How well do first-principles methods describe Tl4PbTe3 (I4/mcm)?

Band gap. In the lab it is 0.19 eV (tetragonal, single crystal, ellipsometry / UV-vis diffuse reflectance). Calculations give 0.45 eV with DFT (r2SCAN), 0.37 eV with hybrid DFT (HSE06), 0.00 eV with DFT (LDA), 1.05 eV with mTASK, on the r2SCAN+rVV10 structure, 0.14 eV with DFT (PBE), 1.07 eV with PBE0, 0.08 eV with revTPSS, 0.57 eV with GLLB-SC, on the r2SCAN+rVV10 structure, 0.16 eV with HSE06+D3, 0.07 eV with r2SCAN+rVV10, corrected for spin-orbit coupling, 0.41 eV with BLYP, 0.21 eV with optB88-vdW, 0.00 eV with DFT (PBEsol) and 0.19 eV with HSEsol.

Volume. In the lab it is 31.96 Å³/atom (diffraction). Calculations give 38.24 Å³/atom with BLYP, 34.06 Å³/atom with DFT (PBE), 33.42 Å³/atom with PET-MAD-S 1.6 (machine-learned potential), 32.83 Å³/atom with r2SCAN+D4, 33.25 Å³/atom with hybrid DFT (HSE06), 29.96 Å³/atom with DFT (LDA), 31.94 Å³/atom with revTPSS, 32.46 Å³/atom with vdW-DF3-opt2, 35.77 Å³/atom with revPBE, 31.12 Å³/atom with DFT (PBEsol), 33.41 Å³/atom with PBE0, 31.16 Å³/atom with PET-OMAD-S (machine-learned potential), 33.4 Å³/atom with DFT (r2SCAN) and 31.68 Å³/atom with revPBE+D3.

Lattice constant a. In the lab it is 8.841 Å (tetragonal, X-ray diffraction) and 8.856 Å (tetragonal). Calculations give 8.959 Å with DFT (r2SCAN), 9.03 Å with rVV10, 8.94 Å with PBE0, 8.752 Å with DFT (PBEsol), 8.962 Å with optB88-vdW, 8.638 Å with DFT (LDA), 8.928 Å with hybrid DFT (HSE06), 8.895 Å with SCAN, 9.263 Å with LAK, 8.807 Å with revPBE+D3, 8.833 Å with PBE+D3, 8.992 Å with DFT (PBE), 8.876 Å with optB86b-vdW and 9.005 Å with r2SCAN-L.